Calculated properties

U3B2N3 [Cmmm]; r2SCAN (remark: the magnetic order is undecided); largest atomic moment: 1.71 μB; magnetisation: 0.00 T; size of the spin polarisation at Fermi level: 0.0 %; lead of parallel spins over the best other order: -2 meV per magnetic atom
Ba2HoWO6 [I4/mmm]; r2SCAN+U; density: 8.04 g/cm³; energy above competing phases: -14 meV/atom
NH4FeF4 [I-4c2]; r2SCAN+rVV10; largest atomic moment: 3.96 μB; magnetisation: 0.00 T; lead of parallel spins over the best other order: -132 meV per magnetic atom
Na2LiVO4 [I-4]; r2SCAN; formation energy: -2.40 eV/atom
Y3Mn5O12 [Pm]; r2SCAN; density: 5.64 g/cm³; energy above competing phases: 31 meV/atom; cohesive energy: 5.91 eV/atom; states at Fermi level: 0.11 per eV per atom
AgAl3Te5 [P-4]; r2SCAN+rVV10; volume: 30.7 Å³/atom
CsGaSe2 [I-4m2]; HSEsol; magnetic moment: 0.00 μB/atom
Rb10Li4Fe5O20 [Cmc21]; r2SCAN+U (remark: the magnetic order is undecided); largest atomic moment: 2.33 μB; magnetisation: 0.25 T
TiTa2V6 [I41/amd]; PBE; density: 8.78 g/cm³; energy above competing phases: 41 meV/atom; cohesive energy: 6.02 eV/atom; states at Fermi level: 2.02 per eV per atom
ScIr3B2 [P-62m]; PBE; computed band gap: 0.00 eV
YH2 [Cmce]; PBE; volume: 11.5 Å³/atom [experiment: YH2 (Fm-3m): volume = 12.02 Å³/atom (diffraction)]
Ba2Fe2Al2H13 [P312]; r2SCAN; magnetic moment: 0.00 μB/atom
V3SeI7 [P3m1]; r2SCAN+rVV10; volume: 30.9 Å³/atom
Zr3InN [Pm-3m]; PBE; magnetic moment: 0.00 μB/atom
PaNiSi [P63/mmc]; r2SCAN; largest atomic moment: 0.35 μB; magnetisation: 0.16 T; size of the spin polarisation at Fermi level: 23 %; lead of parallel spins over the best other order: 13.6 meV per magnetic atom
AgIr(PO4)2 [P-1]; HSE06; computed band gap: 1.27 eV
ScMn8Ge4 [P6/mmm]; r2SCAN; magnetic moment: 0.00 μB/atom
HfMo4Sb4 [I4/m]; r2SCAN; volume: 20.3 Å³/atom
CsIrS2 [P63/mmc]; DD-r2SCANH with spin-orbit coupling; computed band gap: 2.29 eV
Y4RhSi3 [C2/m]; r2SCAN; largest atomic moment: 0.19 μB; magnetisation: 0.05 T; size of the spin polarisation at Fermi level: 22 %; lead of parallel spins over the best other order: 7 meV per magnetic atom
Mg2Cd3Pb4 [Cmme]; r2SCAN; density: 8.68 g/cm³; cohesive energy: 2.01 eV/atom; states at Fermi level: 0.39 per eV per atom
EuIr5P3 [Cmcm]; PBE; formation energy: -0.58 eV/atom
Sr4CrOsTc2O12 [P4/m]; r2SCAN+U; density: 6.71 g/cm³; energy above competing phases: 7 meV/atom
TaNiOs2 [Cmcm]; r2SCAN; density: 18.40 g/cm³; cohesive energy: 7.46 eV/atom; states at Fermi level: 0.52 per eV per atom